DFT results

With MACE-MPA-0 (machine-learned potential), we obtain for Mn2Sn [P-62m, hexagonal] a cell volume per atom of 16.5 Å^3/atom. Experiment gives Mn2Sn (P63/mmc) a volume of 15.48 Å³/atom (diffraction).

With HSE06, we obtain for Zn3InAlS6 [R3] (on the lattice of Zn3InAlSe6) an average nearest-neighbor distance of 2.348 Å and an average first-shell bond length around the S site of 2.438 Å.

Calculations on C5RuSe5 [C2/c, monoclinic] (at 8 GPa) with rVV10 yield a cell volume per atom of 18.4 Å^3/atom.

With TASK, we obtain for Y3PtZn2 [P-3m1, trigonal] a mean density of states in a window of roughly ±0.2 eV centred on EF of 0.483 states/eV per atom.